{"compound": "Au2In3Bi2", "space_group": "Fmm2, orthorhombic", "method": "PBEsol", "formation energy [eV/atom]": -0.03}
{"compound": "MnRhCoSi", "space_group": "F-43m, cubic", "system": "-3% biaxial strain in the (001) plane", "method": "HSE12", "density of states within about 0.2 eV of the Fermi energy [states/eV per atom]": 0.192, "spin polarization near EF [%]": 58.98, "highest spin moment of any atom [Bohr magnetons]": 3.861}
{"compound": "beta-Mn-type Mo3Al2C", "method": "r2SCAN", "remark": "doubtful: a reported test of magnetic order or of stability may not show what is said of it", "first-shell Al bond distance (max.) [Å]": 2.911}
{"compound": "Sc5Ru4In", "space_group": "P4/mmm, tetragonal", "method": "r2SCAN+SOC", "formation energy [eV/atom]": -0.63}
{"compound": "C20H8S2", "space_group": "P21/c, monoclinic", "method": "SCAN+rVV10", "remark": "doubtful", "orientationally averaged effective hole mass (harmonic average) [mₑ]": 2.667}
{"compound": "VAu2", "space_group": "Cmcm, orthorhombic", "method": "PBEsol", "density of states within about 0.4 eV of the Fermi energy [states/eV per atom]": 0.935, "highest spin moment of any atom [Bohr magnetons]": 1.859}
{"compound": "YRuPd", "space_group": "Imma, orthorhombic", "method": "optB88-vdW", "density of states within about 0.2 eV of the Fermi energy [states/eV per atom]": 0.718}
{"compound": "Ga5H9", "space_group": "I4mm, tetragonal", "method": "rev-vdW-DF2", "remark": "doubtful: two programs disagree under rev-vdW-DF2", "mean atomic volume [Å3/atom]": 16.4}
{"compound": "AlB2-type chromium diboride", "method": "WC", "density of states within about 0.2 eV of the Fermi energy [states/eV per atom]": 0.865, "average Fermi velocity [10⁵ m/s]": 2.614, "spin polarization near EF [%]": 54.37, "highest spin moment of any atom [Bohr magnetons]": 0.977, "experiment": "ordered moment 0.5 μB (hexagonal C32 (AlB2-type), single crystal, for Cr, neutron scattering)"}
{"compound": "CuGaS2", "space_group": "F-43m", "method": "PBEsol+D3(BJ)", "remark": "doubtful: it includes the strain energy of another functional's geometry", "energy relative to the ordered P-4m2 structure [meV per atom]": 91.20}
{"compound": "zinc-blende SiGe", "space_group": "F-43m", "system": "-1.2% uniaxial strain along [001]", "method": "r2SCAN", "total energy per atom referenced to zero strain [meV per atom]": 1.166, "uniaxial stress (tension positive) [GPa]": -1.447}
{"compound": "C4H2N4S4", "space_group": "C2/c, monoclinic", "method": "r2SCAN+D3(BJ)-ATM", "mean atomic volume [Å3/atom]": 14.5, "experiment": "volume 15.05 Å³/atom (291 K, diffraction)"}